* calcium tin antimonide Ca2SnSb in Amm2, +1.6% biaxial strain in the (010) plane: LDA N(E) within ~0.2 eV of EF 0.585 states/eV per atom, average band velocity magnitude at EF 4.866 10⁵ m/s, avg. in-plane stress (+ = tension) 1.294 GPa
* NbW in Cmmm, +0.75% uniaxial strain along [010]: PBEsol (remark: without LO-TO splitting) highest Γ-point phonon frequency 237 cm⁻¹
* YFeO3 in Pm-3m: CHGNet 0.3.0 (machine-learned potential) cell volume per atom 11.7 Å^3/atom; vs expt.: YFeO3 (Pnma): volume 11.19 Å³/atom (diffraction)
* Pt: r²SCAN N(E) within ~0.2 eV of EF 1.753 states/eV per atom, average band velocity magnitude at EF 4.271 10⁵ m/s, VRH shear modulus G 55.29 GPa, Young's modulus (Voigt–Reuss–Hill average) 155.4 GPa, elastic constant C11 334.3 GPa, elastic constant C12 243.8 GPa; vs expt.: shear modulus 61 GPa (fcc, commercial purity), Young's modulus 172 GPa (in tension), C11 346.7 GPa (single crystal, 300 K), C12 250.7 GPa (cubic, single crystal)
* LaCu4Ni intermetallic in Cmmm, -3% biaxial strain in the (001) plane, other dimensions held: revPBE N(E) within ~0.2 eV of EF 0.514 states/eV per atom
* GaAlNP in P3m1, -2.4% uniaxial strain along [11-20]: LDA computed electronic band gap 0.00 eV
* lithium copper manganese oxide LiCuMn2O4 in P-1: PBE cell volume per atom 12.0 Å^3/atom
* vanadium oxide V2O5 in I4/mmm: PBEsol (remark: doubtful: it includes the strain energy of another functional's geometry) ΔEf -2.13 eV/atom; vs expt.: V2O5 (Pmmn): formation enthalpy -1552 kJ/mol (298 K)
* CoCuAl2 intermetallic in P4/mmm, at 5 GPa: revPBE magnetization M 0.12 Bohr magnetons per atom
* rubidium zinc platinum chloride Rb2ZnPtCl6 in P-3m1: SevenNet-l3i5 (machine-learned potential) incompressibility 17 GPa
* MnFe2Pd4Ni5 intermetallic in Pmm2: WC N(E) within ~0.4 eV of EF 0.763 states/eV per atom, spin polarisation in the vicinity of the Fermi level -41.95 %, largest on-site spin moment 3.658 μ_B
* θ-TaN in P-6m2, -0.5% biaxial strain in the (0001) plane: PBEsol computed electronic band gap 0.00 eV; vs expt.: unstrained TaN (ε, hexagonal, P-62m): band gap 0 eV (a metal, no gap)
* B20 FeSi, +2.4% uniaxial strain along [001]: HSE06 (remark: doubtful: the step to a band edge, which was taken from another method's bands, may not hold here) computed lowest direct bandgap 1.407 eV; vs expt.: unstrained FeSi (P213): smallest direct gap 0.08 eV (single crystal, 4.2 K, infrared reflectivity and THz spectroscopy)
* L12 NbCo3, at 7.5 GPa: PET-OMAD-S (machine-learned potential) longitudinal wave speed cL in a polycrystal 6.935 km/s, transverse elastic wave velocity in the polycrystal 3.849 km/s, ΘD (elastic) 570.9 K
* ordered FeCuIn0.5Al0.5 in P-6m2, on the lattice of Pt2Cu2InAl: PBE computed electronic band gap 0.00 eV
* strontium lead hafnium oxide SrPbHf2O6 in P4/mmm: SCAN (remark: doubtful) direction-averaged hole mass mh (harmonic mean) 1.489 m₀
* CsKHfF6 in P3m1: PET-MAD-S 1.6 (machine-learned potential) elastic constant C44 9.03 GPa
* WGe2 in I4/mmm, +1.5% uniaxial strain along [001]: PW91 N(E) within ~0.2 eV of EF 0.307 states/eV per atom, average band velocity magnitude at EF 4.791 10⁵ m/s
* HfW2MoN4 in P-3m1, +1.2% biaxial strain in the (11-20) plane: PET-MAD-S 1.6 (machine-learned potential) cell volume per atom 10.6 Å^3/atom
* ordered Cd0.6Hg0.4S0.8Se0.2 in R3m: Stillinger-Weber (force field) lowest optical-branch frequency at the BZ center (negative for an imaginary mode) 39.22 cm⁻¹
* rutile VO2 in P42/mnm, -1% uniaxial strain along [001]: r²SCAN+rVV10 magnetization M 0.33 Bohr magnetons per atom
* lithium nitride Li3N in P6/mmm: LDA (remark: without LO-TO splitting) highest Γ-point phonon frequency 726 cm⁻¹
* Zr3Sc in Pm-3m: r²SCAN (remark: doubtful) density of states at the Fermi level 1.582 states/eV per atom
* Zn2Sn3O8 in P63mc, -1% biaxial strain in the (0001) plane: rigid-ion Morse (force field) strain energy per atom 2.515 meV per atom, avg. in-plane stress (+ = tension) -3.373 GPa
* Mg2CdPb in Pmm2, -3% biaxial strain in the (100) plane: revPBE (remark: doubtful: the k-mesh, or the interpolation on it, may be too coarse) N(E) within ~0.2 eV of EF 0.399 states/eV per atom, average band velocity magnitude at EF 9.376 10⁵ m/s
* chromium vanadium sulfide CrVS4 in P-6m2, -0.75% biaxial strain in the (0001) plane: LDA magnetization M 0.00 Bohr magnetons per atom
* Ti3NbN4 in Cmmm: optB88-vdW computed electronic band gap 0.00 eV
* ordered In0.75Al0.25As in Cm, -1.5% biaxial strain in the (001) plane, other dimensions held: HSE06@PBE computed electronic band gap 1.02 eV
* Sr2BiNbO6 in I4/m: r²SCAN average electron effective mass 0.60 m₀
* NiPS3 in C2/m: SCAN magnetization M 0.00 Bohr magnetons per atom
* HfSi3O8 in C2, on the lattice of GeSi3O8: PBE mean nearest-neighbour (NN) spacing 1.654 Å, average distance from the Hf site to its 4 nearest neighbors 1.955 Å
* Sb2Se3, isolated sheet: HSE06@PBE computed lowest direct bandgap 1.345 eV